DFT results

## beta-K2SO4-type barium orthosilicate
r2SCANh results
lattice constant a: 7.507 Å
lattice constant b: 5.792 Å
lattice constant c: 10.240 Å
experiment: a = 7.507, b = 5.811, c = 10.22 Å (powder XRD, on the paper's own axes)